First-principles data

Q: What does PBE+D3(BJ) give for Al3As2Sb in I-4m2?
A: The transverse wave speed cT in a polycrystalline solid is 3.012 km s⁻¹ and the elastic-constant Debye temperature TD is 342.4 K.

Task: estimate the PET-OMat-S (machine-learned potential) result for Sc2AlGaN4 in P-1 (P-1 order with 80% unlike pairs).
Answer: transverse wave speed cT in a polycrystalline solid 5.189 km s⁻¹ and elastic-constant Debye temperature TD 783.4 K

Task: estimate the DFT-LDA result for NbC in Fm-3m, #225 (constrained to the HfC lattice).
Answer: transverse wave speed cT in a polycrystalline solid 4.896 km s⁻¹ and elastic-constant Debye temperature TD 701.5 K
In the lab, unstrained NbC (Fm-3m) shows a Debye temperature of 790 K (calorimetric, T³ term of the low-temperature heat capacity).

Task: estimate the modified Tersoff (force field) result for Si in Ia-3.
Answer: transverse wave speed cT in a polycrystalline solid 2.735 km s⁻¹ and elastic-constant Debye temperature TD 351.3 K
As measured, it has a Debye temperature of 517 K (polycrystal, calorimetric, low-temperature heat capacity). As measured, Si (cubic, Fd-3m) has a transverse speed of sound of 5.344 km/s (0 K).